Sr2HfO4 [I4/mmm], at 15 GPa
functional: DFT (PBEsol)
elastic constant C33: 353.2 GPa
elastic constant C44: 60.57 GPa
Poisson's ratio (Hill average): 0.304
longitudinal speed of sound in a polycrystal: 6.582 km/s
transverse speed of sound in a polycrystal: 3.491 km/s
elastic Debye temperature: 485.3 K

BaC2 [#15]
functional: r2SCAN meta-GGA
bulk modulus: 41 GPa

Sc5SiTe4 [#87], biaxially strained by +1.5% in the (001) plane
functional: r2SCAN meta-GGA
density of states within about 0.2 eV of the Fermi level: 0.602 states/eV per atom
energy relative to the unstrained cell: 4.420 meV/atom
mean in-plane stress, positive in tension: 1.828 GPa

Ni5PdGe3 [#38]
functional: DFT (PBEsol)
formation energy: -0.37 eV/atom

Sr2PtCd3Ga4 [#115], at the lattice parameters of Sr2PtZn3Ga4
functional: r2SCAN+SOC
density of states within about 0.2 eV of the Fermi level: 0.386 states/eV per atom

CuAgGa2S3Te [#8]
functional: MACE-MPA-0+D3(BJ) (machine-learned potential)
shear modulus (Hill average): 19.67 GPa
Young's modulus (Hill average): 53.43 GPa
Poisson's ratio (Hill average): 0.358
longitudinal speed of sound in a polycrystal: 4.165 km/s
transverse speed of sound in a polycrystal: 1.958 km/s
elastic Debye temperature: 235.5 K

SnS2 [#14]
functional: evGW@r2SCAN
calculated smallest direct gap: 3.458 eV
observed: SnS2 (P-3m1): smallest direct gap 2.88 eV (optical measurement)

ordered Mg0.2Hg0.8S0.4Se0.6 [#160], -2.25% (0001) biaxial strain, out-of-plane dimension fixed
functional: HSE06 hybrid DFT
calculated smallest direct gap: 0.396 eV

YNi2 [Fd-3m]
functional: optPBE-vdW
lowest optical phonon at the zone centre (negative if imaginary): 122.3 cm⁻¹

CO2 [#136], external pressure of 4 GPa
functional: r2SCAN+D3(BJ)
remark: without LO-TO splitting
highest zone-center phonon: 2380 cm-1
observed: CO2 (alpha-CO2 (cubic), Pa-3): highest zone-centre phonon 2344 cm⁻¹ (film, 65 K, infrared transmission spectroscopy)

RbMg4Sb3 [#123], uniaxial [001] strain of +0.5%
functional: DFT (PBEsol)
electron effective mass: 0.36 m_e

NaCl-type InP, uniaxial [110] strain of +2.4%
functional: r2SCAN meta-GGA
calculated band gap: 0.00 eV
observed: InP (phase not stated): band gap 1.35 eV (p-type layer)

ordered Ba0.5Sr0.5Nb2O6 [#10]
functional: DFT (PBEsol)
electron effective mass: 0.77 m_e

Sn3Bi2Se3Te3 [#12]
functional: HSE06 hybrid DFT
density of states within about 0.4 eV of the Fermi level: 0.205 states/eV per atom

MnRh2Ga [Fm-3m]
functional: MACE-MPA-0 (machine-learned potential)
volume: 14.0 Å³/atom

In5AlP4As2 [#156], +3% (11-20) biaxial strain, out-of-plane dimension fixed
functional: r2SCAN meta-GGA
calculated band gap: 0.28 eV